We ran r²SCAN on V3Pd4 (P6/mmm) and found that its cell parameter a is 4.802 angstrom, its lattice constant c is 4.931 angstrom, its density ρ is 9.754 g/cm³ and its average nearest-neighbor distance ⟨d_NN⟩ is 2.511 angstrom.
When CGa2Ti6 (#225) is calculated with HLE17, the net magnetic moment μ is 0.71 μB per atom.
When Sb2ScY (#166) is calculated with SCAN+rVV10, the formation energy from the elements is -1.16 eV/atom.
When CuNaSe (#194) is calculated with HSE12, the V/N is 20.3 Å³ per atom. Experiment gives CuNaSe (P4/nmm) a volume of 19.11 Å³/atom (diffraction).
When AlInN2 (#115) is calculated with r2SCANh, the computed band-gap energy is 2.19 eV. As measured, Al0.5In0.5N (alloy, wurtzite, P63mc) has an optical gap of 2.56 eV (film, sputtered on sapphire, degenerate n-type 10^20-10^21 cm-3, Burstein-Moss shifted).
We ran PBEsol on LiSrZnF6 (P312) (-0.75% biaxial strain in the (0001) plane) (remark: without LO-TO splitting) and found that its highest optical phonon frequency at Γ is 452 cm-1.
We ran PBEsol on AgCa2Si (#225) and found that its bulk elastic modulus is 50 GPa.
When BrF3K2Pd (#38) is calculated with PBEsol, the bulk elastic modulus is 22 GPa.